Calculated properties

## MgYRh4 (F-43m)
HSE12+SOC results
D(E) averaged from about 0.2 eV below to about 0.2 eV above E_F: 0.571 states/eV per atom

## PdAuCu2 (R3m)
BLYP results
atomic volume: 15.4 Å3/atom

## Mg2LaCu2 (I4/mmm)
PET-OMat-S (machine-learned potential) results
wavenumber of the lowest-lying optical phonon at the Brillouin zone centre (negative if imaginary): 91.89 cm^-1

## BaScSe2 (R-3m)
PET-OMat-S (machine-learned potential) results
remark: without LO-TO splitting
top zone-centre optical mode: 203 cm^-1

## CuZnIn (F-43m)
HSE results
wavenumber of the lowest-lying optical phonon at the Brillouin zone centre (negative if imaginary): 122.8 cm^-1

## MnAlSn (Pnma)
r²SCAN results
ΔE_f: 0.23 eV/atom

## AgCuAl2Te4 (I-4), +1% biaxial strain in the (100) plane
optB88-vdW results
strain-induced change in total energy: 1.036 meV/atom
⟨σ_∥⟩ (tension positive): 0.539 GPa

## Ta5V (P4/mmm)
PBEsol+DMFT results
highest long-lived on-site d-electron moment in the paramagnetic (PM) phase: 0.583 Bohr magnetons
largest instantaneous d-electron local moment: 1.935 Bohr magnetons
quasiparticle mass enhancement factor m*/m_b: 1.151

## BaSrAuGe (R3m)
GGA-PBEsol results
ΔE_f: -0.58 eV/atom

## V5Si (Cmmm)
GGA-PBEsol results
remark: without LO-TO splitting
top zone-centre optical mode: 393 cm^-1

## ScBr2I (C2/m)
r²SCAN+D3(BJ) results
hole effective mass (harmonic mean over directions): 0.749 mₑ

## TiS3 (Cmcm), +0.75% (010) biaxial strain
HSEsol results
computed band gap: 0.97 eV
observed: unstrained TiS3 (P21/m): band gap 1.0 eV